First-principles data

Cd2SeTe (P-3m1, No. 164)
functional: PET-MAD-S 1.6 (machine-learned potential)
volume per atom: 25.5 Å³/atom

HfMoO5 (C2/m, No. 12), -2.4% uniaxial strain parallel to [100]
functional: DFT (PBEsol)
volume per atom: 14.2 Å³/atom

TiNbCu4 (Amm2), -0.5% biaxial strain in the (001) plane
functional: DFT (PBEsol)
volume per atom: 13.2 Å³/atom

Mg4Zn4S5Se3 (R3m, No. 160), (0001)-plane biaxial strain: -3%
functional: DFT (PBEsol)
volume per atom: 21.2 Å³/atom

La2NiSnO6 (P21/c), +1.5% biaxial strain in the (001) plane
functional: DFT (PBE)
volume per atom: 13.5 Å³/atom

TaSiC2 (R3m, No. 160), -0.8% uniaxial strain parallel to [1-100]
functional: PET-OMAD-S (machine-learned potential)
volume per atom: 12.1 Å³/atom

CsPbCl2Br perovskite (P4/mmm, No. 123)
functional: rSCAN
volume per atom: 37.9 Å³/atom

RuPtCo4Si6 (I-42m, No. 121)
functional: DFT (PBEsol)
volume per atom: 13.1 Å³/atom

HfSiC2 (P6_3mc, No. 186)
functional: DFT (PBEsol)
volume per atom: 13.0 Å³/atom

InB3N2As2 (Pmm2)
functional: DFT-LDA
volume per atom: 13.9 Å³/atom

GeTa2C2Sn (P3m1)
functional: MACE-MPA-0 (machine-learned potential)
volume per atom: 16.8 Å³/atom

LuAgS2 (I41/amd), +1.6% biaxial strain in the (100) plane
functional: PET-OMat-S (machine-learned potential)
volume per atom: 21.8 Å³/atom

Li4C2PN3 (Amm2, No. 38), -1.2% uniaxial strain parallel to [001]
functional: DFT (PBEsol)
volume per atom: 14.3 Å³/atom

WS3 (Pm-3m)
functional: PET-MAD-S 1.6 (machine-learned potential)
volume per atom: 25.3 Å³/atom

NiHg4 (Im-3m), at 3 GPa
functional: PET-OMat-S (machine-learned potential)
volume per atom: 22.5 Å³/atom

Ti2CGe MAX phase (P6_3/mmc, No. 194)
functional: PET-OMat-S (machine-learned potential)
volume per atom: 13.4 Å³/atom

rock-salt InN (Fm-3m)
functional: DFT-LDA
volume per atom: 12.4 Å³/atom
observed: InN (P63mc): volume = 15.39 Å³/atom (diffraction)

magnesium orthogermanate (P-3m1, No. 164), +1.6% uniaxial strain parallel to [11-20]
functional: DFT (PBE)
volume per atom: 11.5 Å³/atom
observed: unstrained Mg2GeO4 (Fd-3m): volume = 10.01 Å³/atom (diffraction)

ruthenium(IV) oxide (P4_2/mnm, No. 136)
functional: DFT (PBEsol)
volume per atom: 10.2 Å³/atom
observed: volume = 10.45 Å³/atom (diffraction)

Pb3S2Se (P-3m1, No. 164), (0001)-plane biaxial strain: -0.8%
functional: PET-MAD-S 1.6 (machine-learned potential)
volume per atom: 27.5 Å³/atom

Sn5C4Ge (R3m, No. 160)
functional: rev-vdW-DF2
volume per atom: 18.4 Å³/atom

niobium(V) oxide (Pmmn, No. 59)
functional: DFT (PBEsol)
volume per atom: 13.9 Å³/atom
observed: Nb2O5 (C2/c): volume = 11.91 Å³/atom (diffraction)

Pb2RuTaO6 (P4/mmm)
functional: MACE-MPA-0 (machine-learned potential)
volume per atom: 13.4 Å³/atom

GaAlO3 (R-3c), at 2.5 GPa
functional: DFT (PBEsol)
volume per atom: 9.1 Å³/atom

Li2ZnOSe (P4/mmm, No. 123), +2.4% uniaxial strain parallel to [100]
functional: DFT (PBE)
volume per atom: 13.1 Å³/atom

AlGaCO (R3m, No. 160), at 10 GPa
functional: DFT (PBE)
volume per atom: 11.5 Å³/atom

α-bismuth
functional: DFT-LDA
volume per atom: 33.4 Å³/atom
observed: volume = 35.38 Å³/atom (diffraction)

ScNbVMo (Pm, No. 6), +2.25% uniaxial strain parallel to [100]
functional: PET-OMAD-S (machine-learned potential)
volume per atom: 16.5 Å³/atom

Ir2Ni2GeSi (P3m1, No. 156)
functional: PET-OMat-S (machine-learned potential)
volume per atom: 13.1 Å³/atom

TaRuN2 (P3m1, No. 156)
functional: PET-MAD-S 1.6 (machine-learned potential)
volume per atom: 12.5 Å³/atom

HgZnTe2 (P-4m2)
functional: DFT (PBEsol)
volume per atom: 31.0 Å³/atom

GeSn3O8 (Cmmm, No. 65)
functional: DFT (PBE)
volume per atom: 11.9 Å³/atom